First-principles data

At the PBE0@PBE level, tetragonal Hf₂SnSrO₆ [P4/mmm] shows a calculated band gap Eg of 4.86 eV.
According to r2SCAN+D3(BJ), monoclinic ReMo₂S₄Se₂ [Cm] ((001) biaxial strain, ε = +0.75%) has a calculated band gap Eg of 0.00 eV.
According to DFT-LDA, monoclinic MoSnS₂Se₂ [Pm] (at 2 GPa) has a calculated band gap Eg of 0.00 eV.
At the hybrid DFT (HSE06) level, TiFeIrZn [F-43m] (spins parallel) shows a calculated band gap Eg of 0.00 eV.
At the DFT (r2SCAN) level, hexagonal Pt₂Ge₃ [P6₃/mmc] shows a calculated band gap Eg of 0.00 eV.
At the hybrid DFT (HSE06) level, monoclinic Ti₂ZrSeS₅ [Cm] shows a calculated band gap Eg of 0.91 eV.
According to evGW0@r2SCAN, trigonal BiSbSe₂Te [P3m1] has a calculated band gap Eg of 0.90 eV. In experiments on BiSbSe2Te (alloy, R-3m), the band gap is 0.16 eV (300 K, onset of infrared transmittance).
At the DFT (r2SCAN) level, orthorhombic CuY₂Ge₆ [Amm2] (uniaxially strained by +2% along [010], zero transverse strain) shows a calculated band gap Eg of 0.00 eV.
At the v2-sregTM level, YTiPt6 [P4/mmm] (+1.12% shear strain between [110] and [001]) shows a calculated band gap Eg of 0.00 eV.
At the hybrid DFT (HSE06) level, monoclinic Sn₅Ag₂ [C2/m] (same cell size and shape as Ag₂In₅) shows a calculated band gap Eg of 0.00 eV.
At the r2SCAN+D3(BJ) level, hexagonal CaH₂ (P63/mmc before relaxation) shows a calculated band gap Eg of 1.13 eV.
At the hybrid DFT (HSE06) level, tetragonal Al₈Cr [I4/mmm] shows a calculated band gap Eg of 0.00 eV.
At the HSE12s level, orthorhombic AuAg₂Pt₃Mg₆Ba₃ [Fmm2] ((010)-plane biaxial strain: +3%, cell clamped out of plane) shows a calculated band gap Eg of 0.00 eV.
According to hybrid DFT (HSE06), orthorhombic ordered Ba₀.₂₅Ca₀.₇₅S [Cmmm] has a calculated band gap Eg of 3.21 eV.
At the hybrid DFT (HSE06) level, rhombohedral SnBaO₃ [R3̄] (at 10 GPa) shows a calculated band gap Eg of 4.80 eV. Experiment gives SnBaO3 (perovskite, Pm-3m) at ambient pressure a band gap of 3.1 eV.
At the r2SCANh level, hexagonal ZnTe [P6₄22] shows a calculated band gap Eg of 1.43 eV. Experiment gives ZnTe (F-43m) a band gap of 2.39 eV (2 K).
At the B3LYP level, Zn3InAlSe6 [R3] (+3% biaxial strain in the (0001) plane) shows a calculated band gap Eg of 2.38 eV.
At the hybrid DFT (HSE06) level, monoclinic ordered In₀.₆Al₀.₂Ga₀.₂P₀.₄As₀.₆ [Pm] (uniaxially strained by -2.4% along [001], zero transverse strain) shows a calculated band gap Eg of 1.20 eV.
At the DFT (PBEsol) level, tetragonal Al₅PtCu₄ [P4/mmm] shows a calculated band gap Eg of 0.00 eV.
At the hybrid DFT (HSE06) level, tetragonal ordered Hf₀.₅Ti₀.₅PdGe₂ [P4mm] shows a calculated band gap Eg of 0.00 eV.
At the r2SCAN+rVV10 level, tetragonal Pb₃O₄ [P4₂/mbc] ((100) biaxial strain, ε = +2%) shows a calculated band gap Eg of 1.44 eV. In experiments on unstrained Pb3O4 (red lead, P42/mbc), the band gap is 2.14 eV.
At the DFT (r2SCAN) level, tetragonal ZnAg₃Y₄ [P4/mmm] ((001) biaxial strain, ε = -2%) shows a calculated band gap Eg of 0.00 eV.
According to WC, tetragonal CoPt₇ [I4/mmm] (remark: not the ground state) has a calculated band gap Eg of 0.00 eV.
According to rev-vdW-DF2, orthorhombic AlGa₂AsP₂ [C222₁] has a calculated band gap Eg of 1.40 eV.
At the HSEsol level, Cd3HgSTe3 [R3m] shows a calculated band gap Eg of 0.00 eV.
According to rev-vdW-DF2, Nb2Re2S5Te3 [P3m1] (-2% biaxial strain in the (0001) plane) has a calculated band gap Eg of 0.00 eV.
At the hybrid DFT (HSE06) level, rhombohedral Al₂Ga₄InAs₇ [R3m] shows a calculated band gap Eg of 1.06 eV.
At the r2SCAN+SOC level, tetragonal ZnPd₂Ag [P4/mmm] (P4/mmm before relaxation) shows a calculated band gap Eg of 0.00 eV.
According to DFT (r2SCAN), cubic CuSi [F4̄3m] has a calculated band gap Eg of 0.00 eV.
According to HSE12, SbOBr [P4/nmm] has a calculated band gap Eg of 2.65 eV.
According to DFT-LDA, triclinic C₁₄H₁₆P₂S₆ [P1̄] (at 4 GPa) has a calculated band gap Eg of 0.18 eV.
According to hybrid DFT (HSE06), rhombohedral ordered Na₀.₅Li₀.₅CaI₃ [R3] has a calculated band gap Eg of 5.04 eV.